Computed values

* WMoS3O, sheet: TPSS (remark: doubtful: it includes the strain energy of another functional's geometry) enthalpy of formation -1.07 eV/atom
* Hf$_3$ZrCN in Amm2, no. 38: DFT (PBE) (remark: doubtful: it includes the strain energy of another functional's geometry) enthalpy of formation -1.02 eV/atom
* CaH2O2 in P-3m1: optB86b-vdW (remark: doubtful: it includes the strain energy of another functional's geometry) enthalpy of formation -2.01 eV/atom; vs measured: formation enthalpy -986.1 kJ/mol, or -2.044 eV/atom (298.15 K, assessed experimental reference value)
* Sc$_2$O$_3$ (scandium(III) oxide) in R-3c, no. 167: SevenNet-l3i5 (machine-learned potential) enthalpy of formation -3.52 eV/atom; vs measured: Sc2O3 (Ia-3): formation enthalpy -3.956 eV/atom (298 K, Kubaschewski thermochemical tables)
* TaReSi$_4$ in C2/m, no. 12: PET-MAD-S 1.6 (machine-learned potential) enthalpy of formation -0.35 eV/atom
* ZrTiSe4 in P2/m: DFT-LDA (remark: doubtful: it includes the strain energy of another functional's geometry) enthalpy of formation -1.23 eV/atom
* LiNa$_2$AgO$_2$ in C2/c, no. 15: r²SCAN+rVV10 enthalpy of formation -1.12 eV/atom
* ordered Co$_2$Hf$_{0.5}$Zr$_{0.5}$SiGe in Amm2, no. 38: DFT (PBE) enthalpy of formation -0.61 eV/atom
* BaZn$_2$P$_2$ in I4/mmm, no. 139: AM05 (remark: doubtful: it includes the strain energy of another functional's geometry) enthalpy of formation -0.67 eV/atom
* ordered Ti$_{0.25}$Zr$_{0.75}$S$_2$ in R-3m, no. 166: PET-OMat-S (machine-learned potential) enthalpy of formation -1.48 eV/atom
* Ag2GeS3 in Cmc21: DFT (PBE) enthalpy of formation -0.23 eV/atom; vs measured: formation enthalpy -198 kJ/mol (298 K, EMF)
* Nb$_3$MoS$_8$ in Cm, no. 8, two-dimensional structure, 1 layer: PBE+D3(BJ) enthalpy of formation -1.04 eV/atom
* Cs$_4$NaAgTa$_2$S$_8$ in F222, no. 22: DFT (PBE) (remark: doubtful: it includes the strain energy of another functional's geometry) enthalpy of formation -1.17 eV/atom
* ordered Sn$_{0.5}$Si$_{0.5}$Ge$_2$Pb in I-4, no. 82: optB88-vdW (remark: doubtful: it includes the strain energy of another functional's geometry) enthalpy of formation 0.16 eV/atom
* HfTaS2Te2 in P2/m, sheet, 1 layer: PET-MAD-S 1.6 (machine-learned potential) (remark: doubtful: it includes the strain energy of another functional's geometry) enthalpy of formation -1.03 eV/atom
* ordered In$_{0.25}$Ga$_{0.25}$Al$_{0.5}$N in Cm, no. 8: DFT (PBEsol) enthalpy of formation -0.84 eV/atom